r²SCANh gives LiCaP7 (space group P212121) a calculated least direct gap of 2.61 eV, a density of 2.02 g/cm³ and an energy above competing phases of 57 meV/atom.

HSEsol predicts that CuAlSi2As4 (space group I-4) has a magnetic moment of 0.0 μB per atom.

DFT-r2SCAN gives Zr2FeH5 (space group Cmcm) a volume of 9 Å³ per atom.

DFT-r2SCAN predicts that Ce2Co15Ga2 (space group R-3m) has a formation energy of -0.1 eV per atom.

r²SCAN+rVV10 predicts that Ba2PI2 (space group C2/m) has a density of 4.51 g/cm³ and a cohesive energy of 3.91 eV/atom.

DFT-r2SCAN gives Na3FeV2O8 (space group P-3) a calculated least direct gap of 2.08 eV.

DFT-r2SCAN predicts that Zr2In (space group Cmmm) has a formation energy of -0.3 eV per atom.

DD-r²SCANH gives BeCN2 (space group R3m) an excess of the least direct gap over the band gap by DD-r2SCANH of 1.94 eV.

r²SCANh gives ZnBeGe2N4 (space group Pm) a calculated least direct gap of 3.20 eV and a density of 5.61 g/cm³.

HSEsol predicts that Cu3AsS4 (space group Pmn21) has a magnetic moment of 0.0 μB per atom.

r²SCAN+U+rVV10 gives FeNbI6 (space group C2) (remark: the magnetic order is undecided) a largest atomic moment of 3.59 μB, a magnetisation of 0.00 T and a lead of parallel spins over the best other order of -6 meV per magnetic atom.

DFT-HSE06 gives Sr3B4O6F6 (space group C2) a formation energy of -3.2 eV per atom.

DFT-r2SCAN predicts that SrEuP2O6 (space group P3m1) has a formation energy of -2.8 eV per atom.

DFT-r2SCAN predicts that La2Al3I12Br3 (space group R-3c) has a formation energy of -1.2 eV per atom.

DFT-r2SCAN gives KB3F9(BF4) (space group R3) a magnetic moment of 0.0 μB per atom.

the Wannier-Mott model (on r²SCAN's masses and permittivity) predicts that ScInO3 (space group R-3) has a binding energy of the exciton by the Wannier-Mott model of 0.271 eV and a radius of the exciton by the Wannier-Mott model of 6.1 Å.

vdW-DF3-opt2 predicts that LiScO (space group P4/nmm) has a volume of 13 Å³ per atom.

r²SCAN+U gives CsCrF3 (space group C2/c) a largest atomic moment of 3.04 μB, a magnetisation of 0.00 T and a lead of parallel spins over the best other order of -31 meV per magnetic atom.

DFT-r2SCAN gives RbNa3SnO3 (space group P-3) a volume of 23 Å³ per atom.

DFT-r2SCAN predicts that W4P (space group P-4m2) has a bulk modulus of 295 GPa.

DFT-r2SCAN predicts that Hf3Ta5V16 (space group P-43m) (remark: the magnetic order is undecided) has a magnetic moment of 0.2 μB per atom.

DFT-HSE06 predicts that CaIr2P2 (space group P3221) has a calculated band gap of 0.7 eV.

DFT-HSE06 predicts that ThReO4(PO4) (space group I-4m2) has a calculated least direct gap of 3.76 eV.

r²SCAN+U predicts that Na2GeO3 (space group Cmc21) has a volume of 14 Å³ per atom. Measurements on it find a volume of 13.83 Å³/atom (diffraction).

r²SCAN+rVV10 predicts that MnTh2S5 (space group C2/c) has a calculated band gap of 1.4 eV.

r²SCAN+U gives V2O3F4 (space group P-1) a magnetic moment of 0.0 μB per atom.

DFT-PBE predicts that BaMgPt (space group Pnma) has a magnetic moment of 0.0 μB per atom.

DFT-PBE predicts that Hf5Ga3 (space group P63/mcm) has a bulk modulus of 119 GPa.

HSEsol predicts that Zr2I3Br3 (space group P-62m) (no spin) has a volume of 38 Å³ per atom.

DFT-r2SCAN gives Pd4Pt3Cu4 (space group C2/m) a density of 13.70 g/cm³, an energy above competing phases of 35 meV/atom, a cohesive energy of 4.54 eV/atom and a states at Fermi level of 0.79 per eV per atom.

r²SCAN+rVV10 gives Bi2ThSe5 (space group P-3m1) a density of 6.99 g/cm³, an energy above competing phases of 64 meV/atom and a cohesive energy of 4.09 eV/atom.

DFT-HSE06 predicts that Tl2AuNbO4 (space group Cm) has a calculated band gap of 2.6 eV.